Simulation summary

Calculations on Ag₂BiPd₅ (space group I4/mmm) with r2SCAN yield a cell volume per atom of 16.6 A^3/atom.

With r2SCAN, we obtain for La4PdCu3 (space group Pmm2) a ΔHf of -0.32 eV/atom.

With r²SCAN+rVV10, we obtain for Ba₃Cl₂CsGa₅Se₁₀ (space group P1) a density of 4.90 g/cm^3, an E_hull (compound itself excluded from the hull) of 1 meV/atom and an E_coh of 3.98 eV/atom.

With HSEsol, we obtain for In₃₁S₁₆SbTe₃₂ (space group Cm) a net magnetization of 0.00 μB per atom.

With r2SCAN, we obtain for spinel magnesium gallate (space group Fd3̄m) a hole self-trapping energy of 0.47 eV, a STH level depth of 1.75 eV and a STH level depth on oxygen of 1.75 eV.

With r2SCAN, we obtain for Ni₂O₆WZn (space group R3) a net magnetization of 0.00 μB per atom.

With r²SCAN+rVV10, we obtain for a (0 0 1)-oriented surface of CsSe₂SnTe (space group P1̄) a surface energy γ of 0.17 J m⁻².

With r²SCAN+rVV10, we obtain for rubidium lanthanum tungstate (space group C2/m) a density of 6.87 g/cm^3, an E_hull (compound itself excluded from the hull) of -23 meV/atom and an E_coh of 6.52 eV/atom.

Calculations on Bi₂ClO₄Y (space group P4/mmm) with QSGW yield a smallest direct gap from quasiparticle self-consistent GW of 4.21 eV.

Calculations on AsSSc (space group P4/nmm) with r²SCAN+rVV10 yield a ΔHf of -1.56 eV/atom.

Calculations on AuO₂Sc (space group P6₃/mmc) with DD-r²SCANH with spin-orbit coupling yield a calculated energy band gap of 3.07 eV.

Calculations on Cu2HgSnTe2S2 (space group C2) with HSE06 yield a calculated energy band gap of 0.56 eV.

With r²SCANh, we obtain for M'-type lutetium tantalate a ΔHf of -3.55 eV/atom.

In experiments on InBr (Cmcm), the density is 4.96 g/cm³ (orthorhombic, 298 K). With r²SCAN+rVV10, we obtain for indium(I) bromide (space group Cmcm) a density of 5.20 g/cm^3 and an E_coh of 2.81 eV/atom.

Measurements on Cs3Bi7Se12 (Cm) find a volume of 33.29 Å³/atom (293 K, diffraction). With r²SCAN+rVV10, we obtain for Cs3Bi7Se12 (space group Cm) a cell volume per atom of 33.1 A^3/atom.

Calculations on NiAs-type scandium monotelluride with the RPA on the volume (on r²SCAN's orbitals) yield a RPA atomic volume of 25.39 A^3/atom.